DFT results

Formula; Symmetry; Theory; Remark; Result; experiment
La3AuZn2; P4/mmm; PET-OMAD-S (machine-learned potential); doubtful: it relaxed to a cell whose proportions differ from the given one's by over 8%; "Voigt–Reuss–Hill shear modulus 13.58 GPa; VRH-averaged elastic modulus E 37.61 GPa; c11 70.96 GPa; c12 61.97 GPa; c13 47.63 GPa; c33 54.19 GPa"; -
KRbSnI6; Pc; MACE-MPA-0 (machine-learned potential); -; "Voigt–Reuss–Hill shear modulus 2.13 GPa; VRH-averaged elastic modulus E 5.89 GPa; frequency of the highest optical mode at Γ in the computed cell 144.5 cm^-1; ΔE_mix vs. P21/c K2SnI6 and P21/c Rb2SnI6 0.788 meV per atom; νH 0.383; longitudinal wave speed cL in a polycrystal 1.660 km s⁻¹"; -
CaSnSe2; P4/mmm; vdW-DF2; -; "Voigt–Reuss–Hill shear modulus 26.05 GPa; VRH-averaged elastic modulus E 65.01 GPa; c11 78.76 GPa; c12 34.10 GPa; c13 16.26 GPa; c33 95.84 GPa"; -
Cr12IrRh3; Fm-3; SevenNet-l3i5 (machine-learned potential); -; "Voigt–Reuss–Hill shear modulus 58.05 GPa; VRH-averaged elastic modulus E 161.8 GPa; frequency of the highest optical mode at Γ in the computed cell 314.5 cm^-1; ΔE_mix vs. Pm-3n Cr3Ir and Pm-3n Cr3Rh -2.180 meV per atom; νH 0.394; longitudinal wave speed cL in a polycrystal 5.952 km s⁻¹"; -
Sc2NbZn; P4/mmm; SevenNet-l3i5 (machine-learned potential); -; "Voigt–Reuss–Hill shear modulus 17.69 GPa; VRH-averaged elastic modulus E 49.39 GPa; c11 106.3 GPa; c12 67.92 GPa; c13 74.85 GPa; c33 78.27 GPa"; -
CsRbCdNiF6; F-43m; PBEsol; not the ground state; "Voigt–Reuss–Hill shear modulus 32.56 GPa; VRH-averaged elastic modulus E 84.92 GPa; frequency of the highest optical mode at Γ in the computed cell 466.4 cm^-1; largest atomic spin magnetic moment 1.667 Bohr magnetons; ΔE_mix vs. Fm-3m Rb2CdNiF6 and Fm-3m Cs2CdNiF6 2.135 meV per atom; νH 0.304"; -
Zr4NiGa; I422; MACE-MPA-0 (machine-learned potential); -; "Voigt–Reuss–Hill shear modulus 31.98 GPa; VRH-averaged elastic modulus E 86.82 GPa; c11 139.2 GPa; c12 97.73 GPa; c13 77.00 GPa; c33 133.9 GPa"; -
NaSrBi; P-62m; PET-OMAD-S (machine-learned potential); -; "Voigt–Reuss–Hill shear modulus 18.92 GPa; VRH-averaged elastic modulus E 45.78 GPa; c11 46.41 GPa; c12 13.55 GPa; c13 16.13 GPa; c33 53.28 GPa"; -
Ag9Cu; P2/m; PET-OMat-S (machine-learned potential); -; "Voigt–Reuss–Hill shear modulus 21.27 GPa; VRH-averaged elastic modulus E 59.11 GPa; νH 0.390; longitudinal wave speed cL in a polycrystal 3.437 km s⁻¹; shear sound speed (polycrystalline) 1.462 km s⁻¹; θD^el 190.4 K"; -
SiTeI; C2/m; optPBE-vdW; -; "Voigt–Reuss–Hill shear modulus 7.96 GPa; VRH-averaged elastic modulus E 20.04 GPa; νH 0.259"; -
Ta; Im-3m; EAM (force field); -; "Voigt–Reuss–Hill shear modulus 68.18 GPa; VRH-averaged elastic modulus E 182.9 GPa; c11 261.0 GPa; c12 158.1 GPa; c44 82.33 GPa; νH 0.342"; shear modulus 69.2 GPa (bcc), Young's modulus 180 GPa (grade Ta-GS), C11 267 GPa (bcc, single crystal, 298 K), C12 158.16 GPa (bcc), C44 82.5 GPa (at 25 °C, by ultrasonic pulse superposition, on a single crystal), Poisson's ratio 0.35 (bcc, soft annealed)
TiNb4C4; I4/m; MACE-MPA-0 (machine-learned potential); -; "Voigt–Reuss–Hill shear modulus 139.9 GPa; VRH-averaged elastic modulus E 353.1 GPa; c11 422.6 GPa; c12 141.6 GPa; c13 139.3 GPa; c33 560.7 GPa"; -
Cs2Ga2P2O; C2/m; SevenNet-l3i5 (machine-learned potential); -; "Voigt–Reuss–Hill shear modulus 10.69 GPa; VRH-averaged elastic modulus E 27.08 GPa; frequency of the highest optical mode at Γ in the computed cell 528.6 cm^-1; νH 0.266; longitudinal wave speed cL in a polycrystal 2.794 km s⁻¹; shear sound speed (polycrystalline) 1.577 km s⁻¹"; -
RbAuO; I4/mmm; PBEsol; -; "Voigt–Reuss–Hill shear modulus 12.60 GPa; VRH-averaged elastic modulus E 33.09 GPa; c11 55.01 GPa; c12 23.53 GPa; c13 13.63 GPa; c33 54.65 GPa"; -
AuAlSe2; C2/m; MACE-MPA-0 (machine-learned potential); -; "Voigt–Reuss–Hill shear modulus 17.60 GPa; VRH-averaged elastic modulus E 48.34 GPa; νH 0.373; longitudinal wave speed cL in a polycrystal 3.595 km s⁻¹; shear sound speed (polycrystalline) 1.616 km s⁻¹; θD^el 189.4 K"; -
Zr3Co2Cu; P4/mmm; EAM (force field); -; "Voigt–Reuss–Hill shear modulus 43.31 GPa; VRH-averaged elastic modulus E 116.6 GPa; c11 151.8 GPa; c12 113.1 GPa; c13 113.1 GPa; c33 151.1 GPa"; -
Ta5W4Al; P4/mmm; PET-OMat-S (machine-learned potential); -; "Voigt–Reuss–Hill shear modulus 72.73 GPa; VRH-averaged elastic modulus E 196.3 GPa; c11 309.4 GPa; c12 175.4 GPa; c13 164.4 GPa; c33 326.6 GPa"; -
Sn4Hf3ZrS12; Pm; PET-OMAD-S (machine-learned potential); -; "Voigt–Reuss–Hill shear modulus 19.85 GPa; VRH-averaged elastic modulus E 49.31 GPa; frequency of the highest optical mode at Γ in the computed cell 322.7 cm^-1; ΔE_mix vs. Pnma SnZrS3 and Pnma SnHfS3 0.054 meV per atom; νH 0.242; longitudinal wave speed cL in a polycrystal 3.293 km s⁻¹"; -
La3Au3AsP2H3; R3; PBEsol; -; "Voigt–Reuss–Hill shear modulus 51.29 GPa; VRH-averaged elastic modulus E 129.9 GPa; frequency of the highest optical mode at Γ in the computed cell 1202 cm^-1; ΔE_mix vs. P3m1 LaAuAsH and P3m1 LaAuPH -1.874 meV per atom; νH 0.267; longitudinal wave speed cL in a polycrystal 4.202 km s⁻¹"; -
ScZrRuIn; P4mm; PBEsol; -; "Voigt–Reuss–Hill shear modulus 59.97 GPa; VRH-averaged elastic modulus E 153.5 GPa; c11 232.0 GPa; c12 56.11 GPa; c13 91.19 GPa; c33 130.2 GPa"; -
Sr2Cu2In2Se3S3; Cm; PET-OMat-S (machine-learned potential); -; "Voigt–Reuss–Hill shear modulus 18.33 GPa; VRH-averaged elastic modulus E 48.29 GPa; frequency of the highest optical mode at Γ in the computed cell 258.8 cm^-1; ΔE_mix vs. Cmcm SrCuInS3 and Cmcm SrCuInSe3 3.938 meV per atom; νH 0.317; longitudinal wave speed cL in a polycrystal 3.608 km s⁻¹"; -
Co4V2Si3Ge; Amm2; PET-OMat-S (machine-learned potential); -; "Voigt–Reuss–Hill shear modulus 47.82 GPa; VRH-averaged elastic modulus E 131.9 GPa; frequency of the highest optical mode at Γ in the computed cell 534.6 cm^-1; ΔE_mix vs. I4/mmm Co2VSi2 and I4/mmm Co2VGe2 2.838 meV per atom; νH 0.379; longitudinal wave speed cL in a polycrystal 6.183 km s⁻¹"; -
orthorhombic yttrium orthoaluminate; -; SevenNet-0 (machine-learned potential); -; "Voigt–Reuss–Hill shear modulus 98.62 GPa; VRH-averaged elastic modulus E 251.4 GPa; νH 0.275; longitudinal wave speed cL in a polycrystal 7.820 km s⁻¹; shear sound speed (polycrystalline) 4.359 km s⁻¹; θD^el 660.1 K"; longitudinal speed of sound 8.127 km/s (isotropic value from measured K), transverse speed of sound 4.57 km/s (perovskite structure, polycrystal)
HfTiTaPd; P4mm; MACE-MPA-0 (machine-learned potential); -; "Voigt–Reuss–Hill shear modulus 46.79 GPa; VRH-averaged elastic modulus E 127.4 GPa; c11 203.2 GPa; c12 128.8 GPa; c13 130.5 GPa; c33 192.5 GPa"; -